Calculated properties

1. CsBe2I5 in C2: r2SCAN (remark: doubtful) orientationally averaged effective hole mass (harmonic average) 0.956 m₀
2. bismuth oxyselenide (Bi2O2Se) in I4/mmm: PBEsol orientationally averaged effective hole mass (harmonic average) 0.464 m₀; vs measured: hole mass = 0.3 m_e (single crystal, transverse, ARPES)
3. β-krypton difluoride, pressure: 4 GPa: MGGAC orientationally averaged effective hole mass (harmonic average) 1.765 m₀
4. Al2GeSe in I-42d, biaxial ε∥ = -2.4%, (001) plane: r2SCAN+D3(BJ) orientationally averaged effective hole mass (harmonic average) 0.450 m₀, elastic strain energy 9.213 meV per atom, average in-plane stress (tensile positive) -2.652 GPa
5. zircon-type hafnium orthosilicate, under uniaxial strain of +0.75% in the [110] direction: PBEsol orientationally averaged effective hole mass (harmonic average) 2.222 m₀, elastic strain energy 0.280 meV per atom, σ (uniaxial, tension positive) 1.234 GPa
6. Cs2LiNF6 in Fm-3m, pressure: 9 GPa: PBEsol (remark: doubtful) orientationally averaged effective hole mass (harmonic average) 2.067 m₀
7. Ag2InAsSe4 in I-4: r2SCAN orientationally averaged effective hole mass (harmonic average) 0.859 m₀
8. C4H4TlI3N2 in P-1, +1.5% uniaxial strain along [010], other dimensions held: rVV10 (remark: doubtful) orientationally averaged effective hole mass (harmonic average) 2.829 m₀